r2SCAN meta-GGA gives PrTiGe (space group P4/nmm) (+2.4% biaxial strain in the (100) plane, other dimensions held) a largest local spin magnetic moment μ_spin of 2.172 μ_B.
r2SCAN+rVV10 predicts that W3B4 (space group Immm, No. 71) has an average DOS within approximately ±0.2 eV of the Fermi level of 0.357 states/eV per atom.
DFT (PBEsol) predicts that Hf2Ti2Al3 (space group P6/mmm, No. 191) has an atomic volume of 17.2 Å^3/atom.
DFT (PBEsol) gives Ba2VInAl2S8 (space group P-42m, No. 111) (lattice fixed to that of Sr2VInAl2S8) a total magnetic moment per atom of 0.14 Bohr magnetons per atom.
HSE06+D3 predicts that C10H4Cl2N4Te4 (space group P21/c, No. 14) (remark: doubtful) has a conduction-band effective mass of 0.67 m0.
OFR2 gives beta-FeSi2 (P = 4 GPa) a conduction-band effective mass of 5.81 m0.
r2SCAN meta-GGA gives anti-K2NiF4-type K4OBr2 (+1% uniaxial deformation along [110]) an atomic volume of 31.4 Å^3/atom. When unstrained K4OBr2 (I4/mmm) is measured, the volume is 31.25 Å³/atom (diffraction).
DFT (PBEsol) gives V2S3 (space group R-3c, No. 167) an atomic volume of 15.0 Å^3/atom.
TPSSh predicts that BeCd3S2Se2 (space group R3m, No. 160) has a theoretical band gap E_g of 1.75 eV.
DFT-LDA predicts that CaAgAs (space group P-6m2, No. 187) has a C13 of 25.32 GPa, a C33 of 80.38 GPa, a C44 of 21.86 GPa, a Poisson's ratio (Voigt–Reuss–Hill average) of 0.306, a longitudinal wave velocity of the polycrystalline aggregate of 4.309 km s⁻¹ and a polycrystalline transverse sound velocity of 2.276 km s⁻¹.
RPA@r2SCAN gives YSc2S3 (space group P-3m1, No. 164) an E_f of -2.17 eV per atom.
WC predicts that Cs2PbCl4 (space group C2/m, No. 12) has a bulk modulus B_0 of 19 GPa.
mBEEF gives PdAuAg2Sn6 (space group P2, No. 3) (+1.6% uniaxial deformation along [100]) an average DOS within approximately ±0.2 eV of the Fermi level of 0.395 states/eV per atom.
DFT (PBEsol) gives PdP2 (space group Pa-3, No. 205) a bulk modulus B_0 of 162 GPa.
MACE-MPA-0 (machine-learned potential) gives Ba2CoPtN (space group P4/mmm) (at 2 GPa) an atomic volume of 22.4 Å^3/atom.
SevenNet-l3i5 (machine-learned potential) predicts that corundum-type Mg4Ta2O9 (+2% isotropic strain within the (11-20) plane) has an atomic volume of 11.4 Å^3/atom. When unstrained Mg4Ta2O9 (P-3c1) is measured, the volume is 10.82 Å³/atom (diffraction).